Calculations on Rh/Ru(0001) at −1.5% strain with RPBE with the computational hydrogen electrode yield an overpotential for O₂ reduction of 1.15 V and a η(HER) of 0.17 V.

With r²SCAN+rVV10, we obtain for GeS$_{2}$ in No. 137 an atomic volume of 22.2 Å3/atom. Experimentally, GeS2 (I-42d) has a volume of 22.88 Å³/atom (diffraction).

With r²SCAN+rVV10, we obtain for RbPbBr$_{3}$ in No. 63 a net magnetic moment μ of 0.00 μB/atom.

Calculations on LaPd3H in Pm-3m with r²SCAN+rVV10 yield an atomic volume of 15.2 Å3/atom.

With GGA-PBE, we obtain for CuSe in No. 164 an atomic volume of 21.5 Å3/atom. Measurements on CuSe (P63/mmc) find a volume of 19.31 Å³/atom (diffraction).

With r²SCAN+rVV10, we obtain for the (100) surface of K$_{2}$BaO$_{2}$ in No. 115 (another cut of the same face) (remark: may be polar) a surface formation energy of 0.43 J/m2.

With HSE, we obtain for AgCuS in No. 63 a calculated band gap of 1.04 eV. Experiment gives AgCuS (room-temperature orthorhombic (beta), Cmc21) a band gap of 0.9 eV (optical diffuse reflectance).

Calculations on Pr$_{2}$Co$_{2}$B$_{2}$Br in No. 139 with r²SCAN yield an atomic volume of 17.2 Å3/atom.

Calculations on Pb$_{2}$PdBr$_{6}$ in No. 14 with r²SCAN+rVV10 yield an atomic volume of 29.1 Å3/atom.

Calculations on C15 HfW$_{2}$ with r²SCAN yield a calculated band gap of 0.00 eV.

Calculations on SiO2: α-quartz with 1 O and 1 P added, and 1 Si removed, in charge state +1, structure 0089a8 with r²SCAN yield an E$_{rel}$ (start = 0) of -0.27 eV.

With r²SCAN, we obtain for O3-NaCoO2 in R-3m a formation energy per atom of -1.58 eV/atom.

With r²SCAN+rVV10, we obtain for KSiHS in No. 11 an average electron effective mass of 0.41 m₀.

With a learned potential, which relaxed it where DFT didn't, we obtain for RuIrTlP$_{2}$ in No. 119 a volume after relaxation with a machine-learning potential only of 19.56 Å3/atom, a formation energy of the structure optimised solely with a machine-learnt potential of -0.315 eV/atom and an energy above hull after MLIP-only relaxation of 165 meV atom⁻¹.

Calculations on LiLuO2 in I41/amd with r²SCAN yield a crystal density of 7.43 g/cc, an E$_{hull}$ (compound itself excluded from the hull) of 8 meV atom⁻¹ and a cohesive energy of 6.03 eV/atom.

Calculations on strained Si:B (N_B = 1.5×10¹⁴ cm⁻³, ε = +0.5%) with effective-mass theory with HSE06 parameters and dopant level yield a dopant binding energy E$_{B}$ of 35.0 meV and a root-mean-square radius of 2.98 nm.